Relaxed structures from a DFT study of interstitial Cl in ZrSiO4 (I41/amd)

They can include metastable forms and reference structures, such as a clean host or a free molecule. Learned potentials proposed many of the starting structures, and made any amorphous part.

A periodic cell (ClO64Si16Zr16, charge -1), relaxed in r2SCAN with forces of up to 0.23 eV/Å left:
97
Lattice="6.6226 -6.6226 5.988 6.6226 6.6226 5.988 -6.6226 -6.6226 5.988" pbc="T T T"
O -1.194 -1.732 2.668
O 1.238 -1.624 2.68
Si 0.012 -1.667 3.747
Zr 3.334 1.653 3.728
O 3.298 -2.852 4.169
O 3.313 -0.433 4.178
O 0.038 -2.88 4.826
O -0.04 -0.444 4.817
Zr 0.013 -4.972 5.244
Si 3.309 -1.645 5.255
O -4.306 -4.315 5.528
O 4.495 -4.871 5.616
O -2.032 -5.015 5.66
O 2.086 -4.97 5.667
O 2.082 1.64 5.655
O 4.526 1.655 5.679
O 2.085 -1.644 6.324
O 4.532 -1.642 6.323
Cl -5.003 -6.318 6.538
Si -3.264 -4.902 6.727
Si 3.313 -4.945 6.734
Zr -0.007 -1.657 6.744
Zr 6.628 -1.656 6.738
Si 3.296 1.651 6.738
Zr 6.599 4.983 6.753
O 0.03 -6.188 7.201
O 6.625 -3.776 7.172
O 0.002 -3.75 7.166
O 6.631 0.434 7.169
O 6.607 2.873 7.167
O 5.958 -6.192 7.294
O 3.266 -6.157 7.814
O 3.314 -3.724 7.797
O 3.302 0.437 7.816
O 3.272 2.876 7.803
O -2.95 -6.103 7.903
O -3.298 -3.73 7.863
Zr -3.274 -8.287 8.241
Zr 3.341 -8.247 8.227
Si 6.627 1.657 8.237
Si 0.008 -4.954 8.257
Si 6.494 -4.998 8.254
Zr 3.302 -1.634 8.255
O -1.241 -1.693 8.633
O -1.2 -8.299 8.668
O 1.241 -8.277 8.685
O 7.838 -1.659 8.654
O 1.196 -1.649 8.686
O 5.41 -1.637 8.667
O 7.794 -5.071 9.258
O 1.235 -4.931 9.321
O 5.414 1.651 9.309
O 7.852 1.659 9.302
O -1.174 -4.896 9.369
O 5.374 -4.825 9.415
Si 0.013 -8.263 9.743
Si -0.05 -1.654 9.734
Si 6.628 -1.654 9.74
Zr 3.33 1.737 9.747
Zr 9.944 1.664 9.737
Zr 3.303 -4.953 9.753
O 3.459 -9.389 10.046
O 3.39 -2.875 10.099
O 3.331 -7.008 10.172
O 9.898 -2.873 10.162
O 3.254 -0.446 10.211
O 9.944 -0.437 10.167
O -0.027 -9.474 10.819
O 0 -7.037 10.803
O -0.023 -2.859 10.818
O 6.655 -2.864 10.822
O -0.189 -0.435 10.781
O 6.644 -0.433 10.809
Zr -0.021 -11.55 11.241
Si 3.325 -8.26 11.209
Zr 6.617 -4.965 11.238
Zr 0.006 -4.939 11.244
Si 3.322 -1.725 11.236
Si 9.922 -1.662 11.233
O 2.099 -4.957 11.677
O 4.542 -4.949 11.7
O 4.528 -8.298 12.299
O 2.092 -8.241 12.274
O 2.156 -2.098 12.3
O 11.127 -1.718 12.315
O 4.554 -1.632 12.299
O 8.706 -1.629 12.306
Zr 6.636 -1.65 12.746
Si 3.317 -4.959 12.753
O 6.623 -6.193 13.164
O 6.664 -3.749 13.171
O 3.302 -6.195 13.806
O 3.377 -3.773 13.863
Zr 3.303 -8.275 14.217
Si 6.638 -4.975 14.238
O 7.841 -5.005 15.333
O 5.41 -4.95 15.297

A periodic cell (ClO64Si16Zr16, charge +1), relaxed in r2SCAN with forces of up to 0.25 eV/Å left:
97
Lattice="6.6226 -6.6226 5.988 6.6226 6.6226 5.988 -6.6226 -6.6226 5.988" pbc="T T T"
Cl 1.432 0.308 1.388
O 1.224 -1.943 2.702
O -1.202 -1.733 2.659
Si 0.004 -1.727 3.752
Zr 3.285 1.683 3.8
O 3.249 -0.45 4.082
O 3.357 -2.895 4.174
O 0.013 -0.441 4.749
O -0.024 -2.896 4.869
Zr 0.041 -4.978 5.232
Si 3.302 -1.641 5.213
O -4.438 -4.702 5.538
O 4.539 -4.965 5.647
O -2.013 -4.89 5.618
O 2.108 -4.986 5.657
O 2.082 1.63 5.674
O 4.509 1.62 5.652
O 2.085 -1.646 6.29
O 4.529 -1.614 6.281
Si -3.239 -4.823 6.631
Si 3.323 -4.968 6.732
Zr -0.001 -1.666 6.743
Zr 6.622 -1.653 6.718
Si 3.3 1.635 6.743
Zr 6.599 4.798 6.739
O -0.011 -6.191 7.149
O 6.612 -3.744 7.127
O 6.576 2.793 7.123
O -0.005 -3.746 7.188
O 6.638 0.397 7.154
O 6.21 -6.155 7.31
O -3.271 -6.232 7.566
O 3.327 -6.18 7.813
O -3.297 -3.776 7.847
O 3.297 -3.74 7.782
O 3.313 0.424 7.819
O 3.309 2.866 7.795
Zr -3.28 -8.445 8.215
Zr 3.319 -8.276 8.239
Si -0.034 -4.981 8.229
Zr 3.305 -1.662 8.225
Si 6.632 1.604 8.232
Si 6.504 -4.802 8.331
O -1.224 -8.278 8.646
O 5.405 -1.669 8.649
O 1.224 -8.278 8.651
O 7.844 -1.684 8.66
O -1.222 -1.624 8.686
O 1.219 -1.649 8.67
O -1.276 -5.025 9.281
O 1.176 -4.982 9.312
O 5.418 1.626 9.292
O 7.858 1.644 9.29
O 5.315 -4.819 9.387
O 7.745 -4.781 9.402
Si 0.002 -8.282 9.709
Zr 3.254 -4.968 9.74
Si 6.622 -1.659 9.732
Zr 9.936 1.617 9.744
Zr 3.334 1.672 9.697
Si 0.005 -1.645 9.751
O 3.363 -9.465 10.104
O 3.33 -2.885 10.101
O 3.316 -7.047 10.16
O 9.937 -2.889 10.175
O 9.94 -0.454 10.166
O 3.283 -0.434 10.223
O -0.021 -9.507 10.77
O -0.002 -7.074 10.79
O -0.043 -2.903 10.788
O 6.609 -2.851 10.839
O 6.629 -0.43 10.79
O 0.052 -0.454 10.878
Zr -0.008 -11.553 11.162
Si 3.32 -8.28 11.216
Zr -0.018 -5.006 11.205
Si 3.323 -1.718 11.222
Si 9.936 -1.667 11.241
Zr 6.582 -4.958 11.262
O 2.063 -4.98 11.666
O 4.502 -5.001 11.669
O 2.09 -8.31 12.281
O 4.525 -8.3 12.31
O 2.126 -1.95 12.294
O 4.545 -1.72 12.295
O 8.721 -1.653 12.307
O 11.159 -1.687 12.305
Si 3.29 -5.024 12.728
Zr 6.629 -1.657 12.712
O 6.61 -6.201 13.134
O 6.614 -3.757 13.162
O 3.278 -6.236 13.799
O 3.36 -3.835 13.836
Zr 3.313 -8.28 14.229
Si 6.623 -4.991 14.211
O 5.415 -5.008 15.303
O 7.84 -4.995 15.28

A periodic cell (ClO64Si16Zr16, charge +3), relaxed in r2SCAN with forces of up to 0.21 eV/Å left:
97
Lattice="6.6226 -6.6226 5.988 6.6226 6.6226 5.988 -6.6226 -6.6226 5.988" pbc="T T T"
O 1.223 -1.686 2.634
O -1.189 -1.708 2.657
Si 0.06 -1.703 3.754
Zr 3.402 1.613 3.766
O 3.309 -2.896 4.126
O 3.296 -0.455 4.153
O 0.018 -2.903 4.814
O 0.031 -0.461 4.824
Zr -0.004 -4.956 5.224
Si 3.29 -1.686 5.206
O 2.081 -4.948 5.605
O -4.553 -5.057 5.655
O -2.103 -4.951 5.659
O 4.542 -4.999 5.702
O 2.128 1.645 5.705
O 4.571 1.604 5.678
O 2.085 -1.673 6.294
O 4.519 -1.681 6.268
Zr 6.576 -1.597 6.572
Si -3.331 -4.994 6.726
Si 3.261 -4.974 6.709
Zr 0.012 -1.679 6.732
Zr 6.649 4.809 6.676
Si 3.355 1.637 6.759
O 6.829 -3.676 6.999
O 0.005 -6.192 7.136
O 0.002 -3.749 7.149
O 6.609 2.811 7.129
O 6.579 -6.226 7.174
O 6.685 0.381 7.17
O -3.288 -6.199 7.811
O 3.128 -6.19 7.784
O -3.394 -3.752 7.785
O 3.266 -3.76 7.795
O 3.33 0.419 7.818
O 3.36 2.864 7.816
Zr -3.31 -8.296 8.2
Zr 3.255 -8.317 8.208
Si -0.013 -4.973 8.198
Zr 3.277 -1.653 8.206
Si 6.632 1.61 8.23
Cl 5.731 -6.127 8.476
Si 7.169 -3.771 8.547
O -1.231 -8.264 8.601
O 1.204 -8.276 8.616
O 1.217 -1.653 8.65
O -1.203 -1.646 8.649
O 5.388 -1.623 8.609
O 7.724 -2.161 8.743
O 5.609 -4.511 9.041
O -1.208 -4.967 9.286
O 1.18 -4.961 9.31
O 5.416 1.622 9.299
O 7.858 1.648 9.273
O 7.958 -4.85 9.379
Si -0.023 -8.275 9.664
Zr 3.169 -4.936 9.696
Si 0.012 -1.641 9.729
Zr 3.32 1.644 9.743
Zr 9.928 1.644 9.7
Si 6.48 -1.637 9.781
O 3.266 -9.484 10.148
O 3.375 -7.046 10.114
O 3.314 -2.885 10.127
O 10.024 -2.903 10.145
O 9.86 -0.478 10.104
O 3.316 -0.449 10.133
O -0.037 -9.486 10.727
O -0.016 -7.053 10.739
O 0.003 -2.894 10.776
O 6.487 -2.933 10.76
O 0.016 -0.45 10.832
O 6.674 -0.435 10.78
Zr -0.005 -11.565 11.176
Si 3.312 -8.26 11.217
Zr 0.004 -4.982 11.209
Si 3.313 -1.662 11.202
Si 9.937 -1.68 11.209
Zr 6.701 -5.005 11.35
O 4.557 -5.007 11.546
O 2.102 -4.974 11.623
O 4.541 -8.3 12.288
O 2.091 -8.212 12.302
O 2.092 -1.685 12.274
O 8.695 -1.741 12.261
O 4.542 -1.65 12.258
O 11.149 -1.617 12.302
Si 3.36 -4.992 12.671
Zr 6.614 -1.648 12.724
O 6.625 -3.763 13.149
O 6.633 -6.191 13.162
O 3.365 -3.77 13.742
O 3.342 -6.207 13.759
Zr 3.402 -8.292 14.204
Si 6.628 -4.972 14.239
O 5.408 -4.99 15.302
O 7.847 -4.958 15.297

A periodic cell (ClO64Si16Zr16, charge +5), relaxed in r2SCAN with forces of up to 0.20 eV/Å left:
97
Lattice="6.6226 -6.6226 5.988 6.6226 6.6226 5.988 -6.6226 -6.6226 5.988" pbc="T T T"
O -1.214 -1.853 2.632
O 1.215 -1.754 2.601
Si 0.03 -1.76 3.696
Zr 3.379 1.559 3.846
O 3.278 -2.906 4.148
O 3.273 -0.476 4.165
O -0.06 -0.3 4.467
O 0.047 -2.836 4.874
Zr 0.013 -4.972 5.23
Si 3.26 -1.701 5.226
O -4.573 -5.162 5.64
O 2.112 -4.997 5.656
O -2.102 -4.899 5.698
O 4.602 -4.908 5.695
O 2.119 1.608 5.698
O 4.548 1.585 5.688
O 4.49 -1.718 6.283
O 2.054 -1.631 6.307
Zr 6.538 -1.604 6.583
Si -3.35 -5.07 6.685
Si 3.332 -4.911 6.692
Zr 6.637 4.756 6.702
Zr 0.024 -1.707 6.794
Si 3.334 1.599 6.768
O 6.866 -3.697 7.029
O -0.03 -6.185 7.111
O 6.608 2.768 7.121
O 0.012 -3.748 7.18
O 6.672 0.365 7.185
O 6.398 -6.231 7.446
O -3.715 -3.739 7.695
O 3.452 -6.196 7.754
O 3.227 -3.771 7.836
O 3.348 0.396 7.831
O 3.323 2.82 7.826
O -3.297 -6.163 7.856
Zr 3.255 -8.41 8.202
Zr -3.306 -8.298 8.205
Si -0.052 -4.992 8.204
Si 7.935 -3.662 8.202
Zr 3.305 -1.65 8.237
Si 6.636 1.59 8.249
O -1.23 -8.27 8.602
O 1.216 -8.22 8.608
Cl 5.472 -6.131 8.573
O 5.426 -1.668 8.585
O 7.85 -2.065 8.715
O -1.179 -1.636 8.674
O 1.229 -1.62 8.689
O 5.345 -4.742 9.039
O 1.154 -5.053 9.299
O -1.261 -4.934 9.277
O 5.424 1.642 9.327
O 7.864 1.658 9.297
O 7.892 -4.74 9.368
Si -0.016 -8.259 9.655
Si 6.533 -1.692 9.742
Zr 3.328 1.63 9.735
Zr 9.942 1.67 9.71
Zr 3.099 -4.903 9.787
Si 0.029 -1.626 9.779
O 3.385 -7.041 10.098
O 10.01 -2.904 10.094
O 9.932 -0.452 10.123
O 3.364 -0.444 10.136
O 3.236 -9.5 10.169
O 3.305 -2.874 10.157
O -0.001 -9.48 10.713
O 6.692 -0.449 10.733
O -0.065 -7.053 10.752
O 0.031 -2.912 10.781
O 6.473 -2.902 10.809
O -0.016 -0.444 10.903
Zr 0.02 -11.535 11.114
Si 3.309 -8.248 11.214
Zr -0.02 -5 11.224
Si 9.955 -1.696 11.193
Si 3.314 -1.641 11.222
Zr 6.694 -4.911 11.296
O 4.542 -4.967 11.562
O 2.081 -4.956 11.66
O 4.548 -8.282 12.298
O 2.096 -8.165 12.306
O 8.72 -1.722 12.261
O 11.161 -1.698 12.29
O 2.086 -1.644 12.283
O 4.53 -1.624 12.288
Si 3.359 -4.941 12.685
Zr 6.61 -1.643 12.701
O 6.619 -6.203 13.08
O 6.655 -3.762 13.139
O 3.347 -6.153 13.777
O 3.361 -3.741 13.763
Zr 3.45 -8.14 14.202
Si 6.634 -5.002 14.189
O 5.418 -5.005 15.266
O 7.849 -5.003 15.263

A periodic cell (ClO64Si16Zr16, atomic moments summing to 0.9 μB), relaxed in r2SCAN with forces of up to 0.21 eV/Å left:
97
Lattice="6.6226 -6.6226 5.988 6.6226 6.6226 5.988 -6.6226 -6.6226 5.988" pbc="T T T"
Cl 1.346 0.178 1.507
O 1.23 -2.062 2.735
O -1.192 -1.675 2.668
Si 0.019 -1.742 3.759
Zr 3.321 1.685 3.764
O 3.236 -0.436 4.124
O 3.361 -2.865 4.169
O 0.067 -0.451 4.753
O -0.066 -2.895 4.891
Zr 0.022 -4.972 5.243
Si 3.307 -1.638 5.231
O -2.028 -4.883 5.62
O 4.489 -4.87 5.605
O -4.435 -4.833 5.61
O 2.084 -4.96 5.666
O 4.523 1.628 5.662
O 2.098 1.653 5.676
O 2.095 -1.668 6.312
O 4.537 -1.61 6.294
Si 3.31 -4.95 6.729
Si -3.211 -4.894 6.708
Zr 0.002 -1.656 6.746
Zr 6.633 -1.652 6.731
Si 3.312 1.646 6.748
Zr 6.583 4.841 6.74
O 6.666 -3.726 7.146
O 6.567 2.81 7.126
O 0.005 -6.181 7.174
O 5.905 -6.034 7.157
O 0.007 -3.736 7.2
O 6.648 0.409 7.162
O 3.292 -6.178 7.796
O -2.956 -6.134 7.771
O -3.311 -3.728 7.827
O 3.323 -3.74 7.802
O 3.314 0.43 7.823
O 3.315 2.872 7.812
Zr -3.296 -8.347 8.229
Zr 3.317 -8.275 8.245
Zr 3.319 -1.655 8.235
Si 6.629 1.623 8.236
Si -0.002 -4.965 8.251
Si 6.538 -4.882 8.278
O -1.217 -8.294 8.664
O 1.228 -8.275 8.661
O 5.415 -1.66 8.655
O -1.213 -1.616 8.685
O 1.23 -1.649 8.68
O 7.852 -1.65 8.679
O 1.221 -4.973 9.318
O -1.205 -4.941 9.344
O 5.412 1.634 9.294
O 7.851 1.649 9.3
O 5.368 -4.872 9.39
O 7.769 -4.747 9.4
Si 0.007 -8.281 9.726
Zr 3.299 -4.967 9.746
Si 6.624 -1.651 9.743
Zr 3.327 1.669 9.733
Zr 9.933 1.663 9.731
Si 0.011 -1.639 9.752
O 3.345 -9.469 10.133
O 3.359 -2.887 10.114
O 3.321 -7.047 10.157
O 9.941 -2.867 10.163
O 3.299 -0.446 10.206
O 9.947 -0.427 10.182
O 0.002 -9.5 10.794
O 0.005 -7.063 10.796
O -0.027 -2.882 10.801
O 6.598 -2.84 10.85
O 6.621 -0.423 10.804
O 0.041 -0.444 10.867
Zr -0.025 -11.559 11.208
Si 3.324 -8.269 11.228
Zr 0.002 -4.986 11.222
Zr 6.618 -4.951 11.245
Si 3.328 -1.714 11.228
Si 9.925 -1.656 11.239
O 2.09 -4.959 11.672
O 4.53 -4.996 11.674
O 2.097 -8.277 12.292
O 4.534 -8.261 12.313
O 2.123 -1.931 12.285
O 4.542 -1.681 12.305
O 11.14 -1.705 12.311
O 8.709 -1.649 12.306
Si 3.317 -4.985 12.736
Zr 6.618 -1.651 12.732
O 6.637 -6.196 13.145
O 6.631 -3.75 13.167
O 3.29 -6.201 13.808
O 3.385 -3.787 13.831
Zr 3.315 -8.263 14.233
Si 6.638 -4.981 14.222
O 5.424 -5.001 15.306
O 7.85 -4.982 15.3

A periodic cell (ClO64Si16Zr16, charge +2, atomic moments summing to 0.9 μB), relaxed in r2SCAN with forces of up to 0.23 eV/Å left:
97
Lattice="6.6226 -6.6226 5.988 6.6226 6.6226 5.988 -6.6226 -6.6226 5.988" pbc="T T T"
O 1.174 -1.938 2.674
O -1.249 -1.724 2.68
Si -0.022 -1.723 3.751
Zr 3.359 1.724 3.838
O 3.255 -0.438 4.093
O 3.345 -2.889 4.191
O 0.019 -0.432 4.745
O -0.023 -2.888 4.873
Zr 0.052 -4.971 5.229
Si 3.296 -1.627 5.228
O -4.45 -4.798 5.584
O -2.006 -4.805 5.581
O 2.124 -4.971 5.665
O 4.57 -5.011 5.689
O 2.085 1.647 5.662
O 4.516 1.643 5.668
O 2.08 -1.634 6.304
O 4.523 -1.606 6.29
Si -3.194 -4.76 6.626
Si 3.333 -4.965 6.748
Zr 6.613 -1.649 6.726
Si 3.293 1.652 6.747
Zr -0.007 -1.666 6.75
Zr 6.527 4.801 6.758
O 6.584 -3.769 7.113
O 6.582 2.795 7.129
O -0.03 -6.183 7.157
O 0.009 -3.741 7.191
O 6.65 0.397 7.157
O 6.554 -6.238 7.388
Cl -4.777 -6.31 7.617
O -2.977 -6.16 7.628
O 3.317 -6.176 7.829
O 3.309 -3.734 7.799
O 3.305 0.439 7.817
O 3.303 2.882 7.798
O -3.294 -3.74 7.855
Si -0.014 -4.971 8.236
Zr 3.299 -1.651 8.223
Si 6.637 1.602 8.236
Zr -3.277 -8.453 8.268
Zr 3.285 -8.263 8.259
Si 6.501 -4.824 8.306
O -1.233 -8.296 8.66
O 1.202 -8.266 8.65
O 5.395 -1.679 8.652
O 7.835 -1.685 8.668
O -1.226 -1.62 8.694
O 1.217 -1.635 8.685
O -1.237 -4.976 9.316
O 1.194 -4.982 9.318
O 7.773 -4.774 9.35
O 5.42 1.624 9.288
O 7.861 1.642 9.3
O 5.326 -4.878 9.363
Si -0.007 -8.279 9.723
Zr 3.256 -4.963 9.746
Si 6.61 -1.664 9.735
Zr 3.339 1.689 9.689
Si 0 -1.633 9.763
Zr 9.937 1.623 9.756
O 3.305 -9.464 10.129
O 3.292 -2.871 10.141
O 3.294 -7.037 10.172
O 9.936 -2.868 10.191
O 3.318 -0.407 10.204
O 9.918 -0.438 10.168
O -0.011 -9.502 10.784
O -0.013 -7.066 10.796
O -0.04 -2.888 10.809
O 6.605 -2.882 10.819
O 6.606 -0.444 10.806
O 0.032 -0.44 10.889
Zr 0.003 -11.554 11.155
Si 3.303 -8.266 11.23
Zr 0 -5.003 11.22
Si 3.323 -1.668 11.213
Si 9.91 -1.64 11.25
Zr 6.577 -4.98 11.283
O 2.07 -4.957 11.671
O 4.509 -4.99 11.671
O 2.083 -8.299 12.304
O 4.52 -8.284 12.31
O 2.074 -1.767 12.285
O 4.508 -1.719 12.318
O 8.695 -1.643 12.312
O 11.131 -1.641 12.318
Si 3.295 -5.01 12.73
Zr 6.62 -1.656 12.721
O 6.611 -6.195 13.141
O 6.61 -3.753 13.157
O 3.287 -6.211 13.81
O 3.327 -3.805 13.825
Zr 3.307 -8.252 14.234
Si 6.619 -4.98 14.215
O 5.406 -4.987 15.301
O 7.837 -4.983 15.285

A periodic cell (ClO64Si16Zr16, charge +4, atomic moments summing to 0.9 μB), relaxed in r2SCAN with forces of up to 0.23 eV/Å left:
97
Lattice="6.6226 -6.6226 5.988 6.6226 6.6226 5.988 -6.6226 -6.6226 5.988" pbc="T T T"
O 1.213 -1.683 2.625
O -1.202 -1.825 2.651
Si 0.031 -1.733 3.735
Zr 3.387 1.556 3.854
O 3.29 -2.902 4.137
O 3.289 -0.475 4.172
O -0.007 -0.426 4.731
O 0.044 -2.898 4.838
Zr 0.004 -4.979 5.226
Si 3.274 -1.706 5.224
O -4.578 -5.151 5.641
O 2.09 -4.973 5.623
O -2.112 -4.909 5.693
O 4.562 -4.947 5.715
O 2.119 1.615 5.701
O 4.552 1.593 5.695
O 2.077 -1.664 6.31
O 4.503 -1.712 6.28
Zr 6.541 -1.593 6.587
Si -3.356 -5.074 6.685
Si 3.278 -4.95 6.709
Zr 0.028 -1.676 6.73
Zr 6.637 4.785 6.704
Si 3.332 1.613 6.774
O 6.873 -3.671 7.041
O -0.025 -6.186 7.121
O 6.616 2.788 7.124
O 0.002 -3.741 7.161
O 6.667 0.38 7.17
O 6.523 -6.171 7.251
O -3.712 -3.741 7.699
O 3.249 -6.199 7.776
O 3.224 -3.767 7.818
O 3.334 0.401 7.829
O 3.325 2.837 7.827
O -3.293 -6.167 7.855
Zr 3.269 -8.36 8.211
Zr -3.311 -8.3 8.202
Si -0.048 -4.974 8.196
Si 7.939 -3.664 8.216
Zr 3.302 -1.664 8.235
Si 6.627 1.599 8.241
Cl 5.629 -6.068 8.47
O -1.235 -8.272 8.604
O 1.212 -8.247 8.613
O 5.433 -1.66 8.588
O 7.86 -2.071 8.736
O -1.178 -1.638 8.654
O 1.234 -1.628 8.669
O 5.385 -4.696 9.058
O 1.148 -5.014 9.304
O -1.261 -4.928 9.271
O 5.413 1.63 9.314
O 7.859 1.642 9.28
O 7.908 -4.764 9.366
Si -0.02 -8.266 9.659
Zr 3.127 -4.938 9.735
Zr 3.315 1.633 9.73
Zr 9.927 1.666 9.716
Si 6.532 -1.709 9.753
Si 0.033 -1.632 9.752
O 3.386 -7.052 10.111
O 3.31 -2.888 10.148
O 10.028 -2.905 10.102
O 3.352 -0.45 10.137
O 9.927 -0.456 10.123
O 3.233 -9.503 10.17
O -0.018 -9.481 10.726
O -0.058 -7.049 10.743
O 6.688 -0.462 10.74
O 0.021 -2.9 10.78
O 6.479 -2.919 10.817
O -0.01 -0.445 10.864
Zr -0.008 -11.548 11.149
Si 3.301 -8.259 11.218
Zr -0.007 -4.986 11.216
Si 3.315 -1.656 11.215
Si 9.954 -1.696 11.198
Zr 6.678 -4.96 11.305
O 2.086 -4.97 11.641
O 4.541 -4.98 11.561
O 4.533 -8.307 12.302
O 2.088 -8.167 12.309
O 2.085 -1.657 12.28
O 8.716 -1.74 12.254
O 11.16 -1.664 12.298
O 4.527 -1.632 12.286
Si 3.351 -4.948 12.675
Zr 6.615 -1.653 12.701
O 6.614 -6.191 13.128
O 6.636 -3.763 13.143
O 3.349 -6.157 13.773
O 3.344 -3.744 13.754
Zr 3.459 -8.145 14.204
Si 6.623 -4.982 14.216
O 5.404 -4.983 15.29
O 7.839 -4.98 15.284

A periodic cell (ClO64Si16Zr16, charge -3), relaxed in r2SCAN with forces of up to 0.16 eV/Å left:
97
Lattice="6.6226 -6.6226 5.988 6.6226 6.6226 5.988 -6.6226 -6.6226 5.988" pbc="T T T"
O -1.222 -1.719 2.684
O 1.213 -1.673 2.699
Si -0.005 -1.672 3.748
Zr 3.37 1.659 3.726
O 3.266 -2.86 4.186
O 3.286 -0.416 4.196
O 0.005 -2.877 4.838
O -0.038 -0.443 4.816
Zr -0.001 -4.971 5.248
Si 3.29 -1.647 5.244
O -4.381 -4.386 5.519
O -2.059 -4.955 5.645
O 4.499 -4.881 5.615
O 2.075 -4.96 5.684
O 2.078 1.659 5.675
O 4.523 1.657 5.679
O 2.073 -1.641 6.326
O 4.514 -1.641 6.315
Cl -4.807 -6.453 6.741
Si -3.285 -4.926 6.742
Si 3.323 -4.944 6.721
Zr -0.016 -1.654 6.743
Zr 6.621 -1.668 6.723
Si 3.299 1.656 6.742
Zr 6.61 4.963 6.744
O 0.023 -6.175 7.199
O 6.632 -3.759 7.199
O -0.013 -3.74 7.178
O 6.617 0.409 7.176
O 6.595 2.832 7.174
O 6.049 -6.179 7.263
O 3.292 -6.155 7.807
O -3.312 -3.703 7.842
O 3.322 -3.727 7.791
O 3.309 0.436 7.811
O 3.292 2.879 7.806
O -2.749 -6.026 7.967
Zr 3.339 -8.25 8.216
Zr -3.306 -8.204 8.187
Zr 3.303 -1.638 8.242
Si 6.617 1.63 8.246
Si 6.526 -5.001 8.253
Si 0.01 -4.946 8.263
O -1.235 -1.643 8.65
O -1.183 -8.287 8.654
O 1.25 -8.265 8.684
O 1.199 -1.676 8.669
O 5.4 -1.633 8.666
O 7.828 -1.646 8.66
O 7.81 -5.053 9.278
O 1.257 -4.942 9.303
O 5.4 1.633 9.314
O 7.84 1.637 9.309
O 5.386 -4.857 9.403
O -1.131 -4.842 9.41
Si 0.013 -8.252 9.737
Zr 3.316 -4.952 9.74
Si 6.615 -1.651 9.738
Si -0.03 -1.647 9.738
Zr 9.958 1.692 9.736
Zr 3.301 1.729 9.761
O 3.423 -9.396 10.063
O 3.403 -2.879 10.071
O 3.329 -7.009 10.17
O 9.893 -2.864 10.159
O 3.214 -0.456 10.198
O 9.907 -0.426 10.165
O -0.021 -9.45 10.818
O -0.003 -7.016 10.79
O -0.068 -2.866 10.8
O 6.639 -2.867 10.809
O -0.036 -0.431 10.79
O 6.618 -0.436 10.814
Si 3.32 -8.256 11.211
Zr 6.625 -4.965 11.235
Si 3.266 -1.74 11.224
Si 9.896 -1.648 11.229
Zr 0.066 -11.571 11.282
Zr 0.017 -4.928 11.261
O 2.109 -4.978 11.668
O 4.54 -4.938 11.684
O 2.09 -2.221 12.215
O 4.525 -8.282 12.296
O 2.09 -8.241 12.273
O 11.099 -1.676 12.3
O 4.511 -1.635 12.274
O 8.677 -1.641 12.3
Zr 6.598 -1.645 12.749
Si 3.322 -4.943 12.753
O 6.619 -6.192 13.149
O 6.63 -3.751 13.162
O 3.309 -6.191 13.79
O 3.384 -3.769 13.862
Zr 3.294 -8.265 14.222
Si 6.619 -4.976 14.231
O 5.406 -4.994 15.291
O 7.852 -4.986 15.278

A periodic cell (ClO64Si16Zr16, charge -2, atomic moments summing to 0.7 μB), relaxed in r2SCAN with forces of up to 0.18 eV/Å left:
97
Lattice="6.6226 -6.6226 5.988 6.6226 6.6226 5.988 -6.6226 -6.6226 5.988" pbc="T T T"
O -1.225 -1.715 2.677
O 1.206 -1.692 2.693
Si -0.012 -1.678 3.748
Zr 3.368 1.668 3.732
O 3.277 -2.85 4.18
O 3.279 -0.414 4.184
O -0.003 -2.882 4.839
O -0.04 -0.448 4.814
Zr 0.004 -4.972 5.247
Si 3.293 -1.638 5.244
O -4.374 -4.401 5.523
O -2.057 -4.973 5.645
O 4.5 -4.877 5.616
O 2.077 -4.964 5.677
O 4.525 1.649 5.681
O 2.079 1.659 5.671
O 2.074 -1.64 6.323
O 4.52 -1.631 6.313
Cl -4.811 -6.453 6.74
Si -3.277 -4.919 6.743
Si 3.321 -4.945 6.724
Zr -0.014 -1.654 6.744
Zr 6.62 -1.664 6.725
Si 3.298 1.655 6.742
Zr 6.607 4.963 6.744
O 0.027 -6.178 7.2
O 6.651 -3.758 7.192
O -0.014 -3.743 7.172
O 6.631 0.414 7.174
O 6.589 2.84 7.168
O 6.05 -6.171 7.258
O 3.289 -6.158 7.808
O -3.331 -3.7 7.842
O 3.319 -3.725 7.788
O 3.305 0.437 7.814
O 3.29 2.881 7.805
O -2.759 -6.018 7.965
Zr -3.309 -8.217 8.197
Zr 3.331 -8.249 8.22
Zr 3.3 -1.639 8.242
Si 6.623 1.636 8.244
Si 6.526 -4.992 8.254
Si 0.011 -4.947 8.262
O -1.239 -1.649 8.648
O -1.194 -8.29 8.653
O 1.238 -8.271 8.682
O 1.196 -1.681 8.673
O 5.403 -1.634 8.658
O 7.831 -1.647 8.662
O 7.81 -5.053 9.278
O 1.255 -4.939 9.307
O 5.406 1.635 9.312
O 7.845 1.65 9.31
O 5.386 -4.851 9.402
O -1.135 -4.841 9.406
Si 0.004 -8.261 9.738
Zr 3.315 -4.953 9.74
Si -0.035 -1.654 9.739
Si 6.615 -1.651 9.737
Zr 9.96 1.694 9.736
Zr 3.31 1.725 9.755
O 3.424 -9.4 10.067
O 3.414 -2.88 10.072
O 3.329 -7.012 10.167
O 9.898 -2.859 10.162
O 3.215 -0.456 10.197
O 9.918 -0.422 10.165
O -0.025 -9.461 10.821
O -0.008 -7.027 10.793
O -0.07 -2.867 10.809
O 6.635 -2.864 10.816
O -0.053 -0.438 10.795
O 6.618 -0.435 10.813
Si 3.319 -8.255 11.212
Zr 6.625 -4.967 11.234
Si 3.275 -1.741 11.22
Si 9.902 -1.643 11.232
Zr 0.05 -11.574 11.274
Zr 0.017 -4.934 11.254
O 2.106 -4.978 11.667
O 4.542 -4.944 11.687
O 2.096 -2.216 12.217
O 4.522 -8.283 12.302
O 2.086 -8.238 12.273
O 11.107 -1.68 12.307
O 4.511 -1.616 12.281
O 8.68 -1.632 12.301
Zr 6.603 -1.648 12.748
Si 3.32 -4.945 12.751
O 6.625 -6.191 13.152
O 6.638 -3.746 13.163
O 3.302 -6.189 13.796
O 3.387 -3.767 13.859
Zr 3.295 -8.26 14.225
Si 6.628 -4.973 14.232
O 5.415 -4.986 15.296
O 7.854 -4.989 15.29
